DFT results

VSe2 (R3m, #160), pressurized to 2 GPa; r2SCAN+D3(BJ); cell volume per atom: 19 Å3/atom
MoRuNb2 (C2/m, #12); DFT (PBEsol); density of states within about 0.2 eV of the Fermi energy: 0.730 states/eV per atom; average Fermi velocity: 5.372 10⁵ m/s; VRH shear modulus G: 100.0 GPa; VRH Young's modulus: 263.6 GPa; direction-averaged Drude plasma frequency: 6.760 eV; direction-averaged resistivity scaling figure of merit (ρ0λ): 7.049 10⁻¹⁶ Ω m²
PdCeSb (P63/mmc, #194); DFT (PBEsol); softest optical mode frequency at q = 0 (negative if unstable): -58.28 1/cm
ZrHfPb2O6 (P1, #1); DFT (r2SCAN); E_form: -2.7 eV per atom
V10InGa (C2/m), +2% biaxial strain in the (100) plane, other dimensions held; DFT (r2SCAN); average nearest-neighbour interatomic distance: 2.544 Å; smallest first-neighbour distance of gallium: 2.701 Å; distance from gallium to the furthest atom in its first coordination sphere: 3.159 Å
OsCsF6 (R-3m, #166), lattice fixed to that of FrOsF6; MS-B86bl; magnetization M: 0.4 μB per atom
AgCu4Y (F-43m, #216); vdW-DF3-opt1; calculated band-gap energy: 0.0 eV
AlCuPt2 (P4/mmm, #123); r2SCAN+rVV10; cell volume per atom: 14 Å3/atom
NiCoTe4 (P2/m, #10); r2SCAN+rVV10; density of states within about 0.4 eV of the Fermi energy: 0.406 states/eV per atom
InIr4Y (F-43m, #216); PET-OMat-S (machine-learned potential); bulk modulus B: 200 GPa
zinc-blende SiGe (F-43m); hybrid DFT (HSE06); calculated minimum direct band gap: 2.614 eV
Zn2AsBr (P-4m2, #115), lattice fixed to that of Zn2PBr; DD-RSH-CAM; calculated band-gap energy: 2.2 eV
NiPtRhW (I-4m2, #119); r2SCAN+rVV10; cell volume per atom: 14 Å3/atom
In2Co (P4/mmm, #123); BEEF-vdW; E_form: 0.1 eV per atom
BiY2SbS6 (Pm, #6); DFT (r2SCAN); mean bond length at the Sb site for 3-fold coordination: 2.544 Å; mean bond length at the Bi site for 3-fold coordination: 2.635 Å
zinc-blende CdS, uniaxial strain ∥ [110]: -1%; Stillinger-Weber (force field); cell volume per atom: 25 Å3/atom [experiment: unstrained CdS (F-43m): volume 24.81 Å³/atom (diffraction)]
Ta4Sr2Ca3Ba3O18 (P-6, #174); SG4; ⟨ε∞⟩: 3.826; n∞ (orientational average): 1.956; signed birefringence (nε − nω): -0.127
Zr2LuN3 (P-3m1, #164); DFT (r2SCAN); E_form: -2.0 eV per atom
NbMg4S4O (Cm, #8); MACE-MPA-0 (machine-learned potential); cell volume per atom: 16 Å3/atom
AlFeHfMo (P4mm, #99); mBEEF; density of states within about 0.2 eV of the Fermi energy: 0.802 states/eV per atom; average Fermi velocity: 2.827 10⁵ m/s; spin polarisation in the vicinity of the Fermi level: 9.91 %; maximum spin magnetic moment on a single atom: 1.831 Bohr magnetons
Zn2SiO4 (I-42m, #121); DFT-LDA; me*: 0.35 mₑ
15R-ZnS, uniaxial strain ∥ [11-20]: +1.2%; DFT (r2SCAN) (remark: without LO-TO splitting); highest Γ-point phonon frequency: 339 1/cm [experiment: unstrained ZnS (F-43m): highest zone-centre phonon 277 cm⁻¹ (Raman scattering at room temperature)]
Al3GaN3P (Amm2, #38), uniaxial strain ∥ [010]: -1%; hybrid DFT (HSE06); calculated band-gap energy: 0.4 eV
Sb3AsO4F4 (P1); rVV10 (remark: doubtful); harmonic mean of the directional hole effective masses: 1.218 mₑ
ZnCdMg2Se2S2 (Cm, #8); vdW-DF-C09 (remark: doubtful); harmonic mean of the directional hole effective masses: 0.532 mₑ
Ru5Nb (Cmmm, #65); hybrid DFT (HSE06); bulk modulus B: 311 GPa
Ta2MgC (R3m, #160); rSCAN; density of states within about 0.2 eV of the Fermi energy: 0.355 states/eV per atom; average Fermi velocity: 3.264 10⁵ m/s
GaMn2Si (P4/mmm, #123); optPBE-vdW; magnetization M: 1.1 μB per atom
Au (Fm-3m, #225), uniaxial strain ∥ [001]: -3%; DFT (r2SCAN) (remark: doubtful: the k-mesh, or the interpolation on it, may be too coarse); cell volume per atom: 18 Å3/atom [experiment: unstrained Au (Fm-3m): volume 16.96 Å³/atom (diffraction)]
In2ScCu3O6 (C2/m, #12); DFT-LDA; me*: 0.63 mₑ
Au2AgSn (Pm); DFT (PBEsol); calculated band-gap energy: 0.0 eV
Sn2Pb2MgS5 (Imm2, #44); TM; E_form: -0.7 eV per atom